DFT results

When K2RhO2F (P-3m1) is calculated with SOGGA11, the Hill-averaged shear modulus GH is 36.88 GPa, the isotropic Young's modulus in the Voigt–Reuss–Hill (VRH) scheme is 91.63 GPa, the C11 is 137.5 GPa, the C12 is 30.17 GPa and the C13 is 22.67 GPa.
We ran r2SCAN+SOC on V3Sn (P4/mmm) and found that its volume is 15.1 Å³/atom. In the lab, V3Sn (Pm-3n) shows a volume of 15.35 Å³/atom (diffraction).
We ran PET-MAD-S 1.6 (machine-learned potential) on YCu2Sn (Fm-3m) and found that its C44 is 34.98 GPa, its isotropic Poisson ratio (VRH) is 0.330, its aggregate compressional wave velocity VP is 3.985 km s⁻¹, its vt (polycrystal) is 2.009 km s⁻¹ and its Debye characteristic temperature from elastic data is 256.0 K.
When CsTaO3 (Pm-3m) is calculated with HISS+SOC, the theoretical Eg (direct) is 3.408 eV.
When BaSeI (Immm) is calculated with PET-MAD-S 1.6 (machine-learned potential) (remark: without LO-TO splitting), the highest optical phonon frequency at Γ is 277 cm^-1.
We ran hybrid DFT (HSE06) on GaAl2P2N (Imm2) and found that its formation enthalpy is -0.58 eV/atom.
We ran optB88-vdW on Cd4SbAsI2 (I-4) (remark: doubtful: it includes the strain energy of another functional's geometry) and found that its formation enthalpy is -0.39 eV/atom.
We ran DFT (r2SCAN) on Pb4GeS4Se (R3m) and found that its direction-averaged hole mass mh (harmonic mean) is 0.167 m_0.
When Re3Se4Te2 (P-3m1) is calculated with DFT-LDA, the magnetization M is 0.27 μ_B/atom.
We ran hybrid DFT (HSE06) on ZnO (I4/m) and found that its theoretical band gap is 2.78 eV. Experiment gives ZnO (P63mc) a band gap of 3.37 eV (300 K).
When In2AlP2As (I-4m2) is calculated with DFT (PBEsol), the bulk modulus is 69 GPa.
When CaMg2P2 (P-3m1) (-1.2% [0001] uniaxial strain) is calculated with DFT (r2SCAN), the theoretical Eg (direct) is 2.798 eV.
When Ag3AuS2 (R32) is calculated with HLE16, the electron effective mass is 0.51 m_0.
When LiPtGa (P6_3/mmc) is calculated with optB88-vdW, the density of states within about 0.2 eV of the Fermi energy is 0.320 states/eV per atom.
We ran DFT (r2SCAN) on hexagonal LiZnSb (P6_3mc) and found that its average κL at 300 K is 2.182 W m⁻¹ K⁻¹, its phonon thermal conductivity κph in the plane normal to c at 300 K is 2.068 W m⁻¹ K⁻¹, its c-axis lattice thermal conductivity at 300 K is 2.409 W m⁻¹ K⁻¹ and its mean κ_lat of the monoisotopic crystal at T = 300 K is 2.193 W m⁻¹ K⁻¹.
We ran HSE06+D3(BJ) on VTi2Se6 (R-3) and found that its theoretical band gap is 0.00 eV.